[PBEsol] scandium indium gallium nitride Sc2InGa3N6 in Pm, +2% biaxial strain in the (001) plane: length of lattice vector a = 5.472 Å, length of lattice vector b = 3.175 Å, unit-cell edge length c = 7.524 Å, D_calc = 6.325 g/cc, average nearest-neighbor distance ⟨dNN⟩ = 2.145 Å, minimum first-shell coordination distance d_min of Ga = 2.069 Å
[PBE+D3(BJ)] vanadium tin niobium sulfide VSn2NbS8 in P2/m: length of lattice vector a = 6.066 Å, length of lattice vector b = 3.509 Å, unit-cell edge length c = 11.38 Å, D_calc = 4.373 g/cc, average nearest-neighbor distance ⟨dNN⟩ = 2.489 Å, lattice parameter β (conventional cell) = 90.05 deg
[PBE] lanthanum yttrium oxide (LaYO3) in P3m1, -0.75% uniaxial strain along [1-100]: length of lattice vector a = 3.801 Å, unit-cell edge length c = 6.059 Å, D_calc = 6.000 g/cc, average nearest-neighbor distance ⟨dNN⟩ = 2.330 Å, minimum first-shell coordination distance d_min of Y = 2.231 Å, distance from yttrium to the furthest atom in its first coordination sphere = 2.247 Å
[PBEsol] titanium vanadium niobium oxide TiV2NbO8 in Pmmm, at 20 GPa: length of lattice vector a = 2.870 Å, length of lattice vector b = 6.344 Å, unit-cell edge length c = 6.393 Å, D_calc = 5.287 g/cc, average nearest-neighbor distance ⟨dNN⟩ = 1.902 Å, minimum first-shell coordination distance d_min of V = 1.902 Å
[r2SCAN] ZrSi4GeN8 in I-4, -1.6% biaxial strain in the (001) plane: length of lattice vector a = 6.644 Å, unit-cell edge length c = 6.772 Å, D_calc = 4.314 g/cc, average nearest-neighbor distance ⟨dNN⟩ = 1.760 Å, minimum first-shell coordination distance d_min of Ge = 1.892 Å, distance from germanium to the furthest atom in its first coordination sphere = 1.892 Å
[PBE+D3(BJ)] Mo4SSe4Te3 in P3m1, +1% biaxial strain in the (0001) plane: length of lattice vector a = 3.375 Å, unit-cell edge length c = 25.91 Å, D_calc = 7.241 g/cc, average nearest-neighbor distance ⟨dNN⟩ = 2.565 Å, minimum first-shell coordination distance d_min of S = 2.435 Å, distance from sulfur to the furthest atom in its first coordination sphere = 2.435 Å
[r2SCAN] B2 nickel monoaluminide in Pm-3m: length of lattice vector a = 2.862 Å, D_calc = 6.072 g/cc, average nearest-neighbor distance ⟨dNN⟩ = 2.478 Å, minimum first-shell coordination distance d_min of Ni = 2.478 Å, distance from nickel to the furthest atom in its first coordination sphere = 2.478 Å; vs observed: a = 2.887 Å (B2 (CsCl type), stoichiometric), density = 5.88 g/cm³ (polycrystal, 99.5% dense, field-sintered)
[PBEsol] silicon dioxide (SiO2) in P6_322: length of lattice vector a = 5.061 Å, unit-cell edge length c = 8.595 Å, D_calc = 2.093 g/cc, average nearest-neighbor distance ⟨dNN⟩ = 1.613 Å; vs observed: a = 5.01 Å (β-tridymite (intermediate)); SiO2 (hexagonal): density = 2.65 g/cm³ (298 K)
[PBE] lutetium iron oxide LuFeO3 in P6_3cm, -2.4% uniaxial strain along [0001]: length of lattice vector a = 6.102 Å, unit-cell edge length c = 11.12 Å, D_calc = 7.745 g/cc, average nearest-neighbor distance ⟨dNN⟩ = 1.975 Å, minimum first-shell coordination distance d_min of Lu = 2.217 Å, distance from lutetium to the furthest atom in its first coordination sphere = 2.324 Å; vs observed: unstrained LuFeO3 (P63cm): a = 5.965, c = 11.702 Å; unstrained LuFeO3 (Pnma): density = 8.46 g/cm³ (single crystal, X-ray density, X-ray diffraction)
[r2SCAN] platinum nickel silicide PtNi3Si4 in Pm, +1.5% biaxial strain in the (001) plane: length of lattice vector a = 5.314 Å, length of lattice vector b = 3.452 Å, unit-cell edge length c = 5.641 Å, D_calc = 7.759 g/cc, average nearest-neighbor distance ⟨dNN⟩ = 2.308 Å, minimum first-shell coordination distance d_min of Pt = 2.378 Å
[PBEsol] hafnium tin oxide HfSnO4 in P2_1/c, +2% uniaxial strain along [001]: length of lattice vector a = 5.808 Å, length of lattice vector b = 4.729 Å, unit-cell edge length c = 5.877 Å, D_calc = 8.079 g/cc, average nearest-neighbor distance ⟨dNN⟩ = 2.070 Å, minimum first-shell coordination distance d_min of Hf = 2.080 Å
[PBE] aluminum antimonide (AlSb) in Pmmn, +1.6% biaxial strain in the (100) plane: length of lattice vector a = 3.980 Å, length of lattice vector b = 5.775 Å, unit-cell edge length c = 4.203 Å, D_calc = 5.114 g/cc, average nearest-neighbor distance ⟨dNN⟩ = 2.884 Å, minimum first-shell coordination distance d_min of Al = 2.884 Å; vs observed: unstrained AlSb (F-43m): density = 4.26 g/cm³ (300 K)
[PBEsol] Pb4TeSe3 in Pm-3m, -3.6% uniaxial strain along [111]: length of lattice vector a = 6.166 Å, D_calc = 8.467 g/cc, average nearest-neighbor distance ⟨dNN⟩ = 3.083 Å, minimum first-shell coordination distance d_min of Pb = 3.083 Å, distance from lead to the furthest atom in its first coordination sphere = 3.083 Å, average lateral strain = 1.374 %
[PBEsol] intermetallic TiTaW in Imma: length of lattice vector a = 5.148 Å, length of lattice vector b = 5.268 Å, unit-cell edge length c = 7.363 Å, D_calc = 13.73 g/cc, average nearest-neighbor distance ⟨dNN⟩ = 2.737 Å, minimum first-shell coordination distance d_min of Ta = 3.034 Å
[PBEsol] Li4SiO4 in P-1: length of lattice vector a = 5.001 Å, length of lattice vector b = 5.006 Å, unit-cell edge length c = 7.493 Å, D_calc = 2.415 g/cc, average nearest-neighbor distance ⟨dNN⟩ = 1.786 Å; vs observed: Li4SiO4 (P21/m): density = 2.388 g/cm³ (ceramic, biphasic sample with nominal 50 mol% Li2TiO3, XRD Rietveld refinement)
[PBEsol] lithium copper indium arsenide Li2CuInAs2 in R3m, at 10 GPa: length of lattice vector a = 4.052 Å, unit-cell edge length c = 20.25 Å, D_calc = 5.918 g/cc, average nearest-neighbor distance ⟨dNN⟩ = 2.402 Å, mean bond length between the In site and its 10 nearest neighbours = 2.842 Å